Computed values

[r2SCAN+D3(BJ)-ATM] FrO4Rb2Ta (space group I-42m, no. 121), -1% biaxial strain in the (001) plane: calculated smallest direct gap = 4.018 eV
[CAM-B3LYP] Hg3SSe2 (space group C2/c, no. 15) (remark: doubtful: it relaxed to a cell whose proportions differ from the given one's by over 8%): calculated smallest direct gap = 5.197 eV
[HSEsol] GeMnRhTi (space group F-43m, no. 216): calculated smallest direct gap = 1.460 eV, hole mass (harmonic mean over directions) = 0.345 m_e, shear modulus (Hill average) = 142.8 GPa, Young's modulus (Hill average) = 358.6 GPa, elastic constant C11 = 423.7 GPa, elastic constant C12 = 154.7 GPa
[CAM-B3LYP] AgGaHg2Se4 (space group I-42m, no. 121): calculated smallest direct gap = 2.823 eV
[r2SCAN+D3(BJ)-ATM] CuIn2PSe2 (space group I-4m2, no. 119) (remark: doubtful: the gap is so narrow that the bands may be crossed or inverted): calculated smallest direct gap = 0.141 eV
[HSE06 hybrid DFT] cubic trihafnium tetranitride: calculated smallest direct gap = 1.946 eV [experiment: band gap 1.8 eV (at an unstated temperature, by x-ray absorption and emission)]
[DFT-LDA] Ag3NaSe4Zr (space group P-43m, no. 215), -2% biaxial strain in the (111) plane: calculated smallest direct gap = 1.356 eV
[DD-RSH-CAM] delafossite copper(I) aluminate (space group R-3m, no. 166): calculated smallest direct gap = 5.303 eV
[GLLB-SC] defect chalcopyrite mercury gallium sulfide: calculated smallest direct gap = 2.921 eV [experiment: smallest direct gap 2.84 eV]
[r2SCANh] As7Ga8Sb (space group P-4m2, no. 115): calculated smallest direct gap = 1.157 eV
[B3LYP] K2ZnGeCl6 (space group R3), +3% biaxial strain in the (10-10) plane: calculated smallest direct gap = 5.260 eV, energy relative to the unstrained cell = 2.153 meV/atom, mean in-plane stress, positive in tension = 0.325 GPa
[HSE06 hybrid DFT] SrAg2Se2 (space group P-3m1): calculated smallest direct gap = 1.446 eV, hole mass (harmonic mean over directions) = 0.311 m_e, shear modulus (Hill average) = 21.10 GPa, Young's modulus (Hill average) = 55.45 GPa, elastic constant C11 = 83.50 GPa, elastic constant C12 = 34.44 GPa